Calculations on TiFeSi (space group No. 194) (constrained to the TiFeGe lattice) with PBEsol yield a density of states within about 0.2 eV of the Fermi energy of 0.923 states/eV per atom.
With PBEsol, we obtain for InAl3N3P (space group No. 8) an elastic-constant Debye temperature T_D of 434.4 K.
With r2SCAN, we obtain for NiCo2Ge2 (space group No. 127) an a-axis length of 6.660 Å, a lattice parameter c of 2.689 Å, a mass density of 8.959 g cm⁻³, an average nearest-neighbor distance ⟨d_NN⟩ of 2.366 Å, a shortest bond length from Co to its first coordination sphere of 2.330 Å and a d_max from Co to its first coordination shell of 2.903 Å.
With PBEsol, we obtain for FeIr2Zn (space group No. 123) (+3% (001) biaxial strain, out-of-plane dimension fixed) an average nearest-neighbor distance ⟨d_NN⟩ of 2.626 Å, a shortest bond length from Zn to its first coordination sphere of 2.734 Å and a d_max from Zn to its first coordination shell of 2.797 Å.
With r2SCAN+rVV10, we obtain for C5FeO5 (space group No. 15) (at 0.5 GPa) a volume per atom of 14 Å³ per atom. Measurements on C5FeO5 (C2/c) at ambient pressure find a volume of 16.01 Å³/atom (diffraction).
With r2SCAN+rVV10, we obtain for Li2Ba7Cd2P12O40 (space group P-1) a formation energy from the elements of -2.8 eV/atom.
Calculations on Y2CuAgSe4 (space group No. 6) with PBEsol yield a calculated E_gap of 1.2 eV.
Calculations on Y2Co4Si3P (space group No. 99) (+2% uniaxial strain parallel to [110]) with r2SCAN yield a mean lateral strain ε_lat of -0.528 %.